First-principles data

GaAl2N2Sb (space group Cm) / DFT-LDA / density of states within about 0.2 eV of the Fermi level: 0.167 states/eV per atom
Pb6SSe5 (space group C2/m), biaxial ε_∥ = -0.5%, (100) plane / GFN1-xTB (tight binding) / volume: 25.4 Å³ per atom
W3Ir (space group Pm-3n) / DFT-LDA / volume: 15.1 Å³ per atom
K2PbSnAs2 (space group P3m1) / GGA-PBEsol / elastic Debye temperature: 185.3 K
δ′-NbN (space group P63/mmc), +1.5% uniaxial strain along [1-100] / GGA-PBEsol / theoretical band gap: 0.00 eV [experimental value: unstrained NbN (Fm-3m): band gap 0 eV (a metal, no gap)]
BeCu2SiS4 (space group I-42m), +3% biaxial strain in the (100) plane, other dimensions held / GGA-PBEsol / theoretical smallest direct gap: 1.294 eV
IrAg2Cu3 (space group P2/m) / r²SCAN (remark: without LO-TO splitting) / top optical phonon: 231 cm⁻¹
Ta4CO (space group C2/m), in the unit cell of Ta4CN / GGA-PBEsol / density of states within about 0.2 eV of the Fermi level: 0.447 states/eV per atom
RhPdAs (space group F-43m) / vdW-DF3-opt1 / volume: 16.1 Å³ per atom
HfFeIrAl (space group F-43m) / HSE / volume: 14.5 Å³ per atom
MgV2O6 (space group C2/m), -1.6% biaxial strain in the (010) plane / GGA-PBEsol (remark: without LO-TO splitting) / top optical phonon: 1005 cm⁻¹ [experimental value: unstrained MgV2O6 (monoclinic brannerite-type, C2/m): highest zone-centre phonon 922 cm⁻¹ (powder, 300 K, Raman)]
HfTi2Se6 (space group R-3) / HSE06+D3(BJ) / volume: 21.4 Å³ per atom